First-principles data

HSE run on orthorhombic La2MgO4 in Cmce, orthorhombic finished: volume = 14 Å³ per atom
r²SCAN run on CsTb7Ni4Cu12Si14As2 in P4/mmm finished: volume = 16 Å³ per atom
r²SCAN run on hexagonal Pt2Si3 in P6_3/mmc, hexagonal finished: volume = 16 Å³ per atom
r2SCAN+rVV10 run on AsS7 in P1 finished: volume = 27 Å³ per atom
r²SCAN run on orthorhombic Ti5Nb3N10 in Amm2, orthorhombic finished: volume = 11 Å³ per atom
r²SCAN run on Zr32Au14C16PS in P21/m finished: volume = 17 Å³ per atom
r2SCAN+rVV10 run on trigonal Ti6C5N2 in P-3m1, trigonal finished: volume = 10 Å³ per atom
GGA-PBEsol run on monoclinic Bi2Si2O7 in C2/m, monoclinic finished: volume = 14 Å³ per atom
r²SCAN run on copper molybdate-III finished: volume = 11 Å³ per atom [experiment: volume 11.13 Å³/atom (diffraction)]
PBE0 run on Ba8RuTa15O48 in P312 finished: volume = 16 Å³ per atom
r²SCAN run on Ba2Al9 in R-3c finished: volume = 23 Å³ per atom
r2SCAN+rVV10 run on alpha-zinc pyrovanadate in C2/c, monoclinic finished: volume = 13 Å³ per atom [experiment: Zn2V2O7 (C2/m): volume 12.71 Å³/atom (diffraction)]
r2SCAN+rVV10 run on B3AsP2 in Cmc21 finished: volume = 12 Å³ per atom
r²SCAN run on monoclinic Ca3Y2SiS4 in C2/m, monoclinic finished: volume = 24 Å³ per atom
r2SCAN+rVV10 run on tetragonal CaMgCo2Si2 in P4/nmm, tetragonal finished: volume = 17 Å³ per atom
r²SCAN run on hexagonal Ti6GaC5Sb in P-6m2, hexagonal finished: volume = 13 Å³ per atom
r²SCAN run on rhombohedral Hf3Si2N6 in R-3m, rhombohedral finished: volume = 11 Å³ per atom
HSEsol run on RhSnCl5 in P21/c finished: volume = 32 Å³ per atom
r2SCAN+rVV10 run on In3TiSe3S2 in P3 finished: volume = 27 Å³ per atom
r2SCAN+rVV10 run on ScZrAsP in P4/nmm finished: volume = 19 Å³ per atom
r²SCAN run on monoclinic LiAgZn4Al2O8 in Pc, monoclinic finished: volume = 12 Å³ per atom
r2SCAN+rVV10 run on hexagonal Sr3(BO3)P in P6_3/mmc, hexagonal finished: volume = 19 Å³ per atom [experiment: volume 19.02 Å³/atom (diffraction)]
r2SCAN+U run on orthorhombic Y2CuO4 in Cmce, orthorhombic finished: volume = 13 Å³ per atom
r2SCAN+rVV10 run on rhombohedral CaMgSbCl in R-3m, rhombohedral finished: volume = 27 Å³ per atom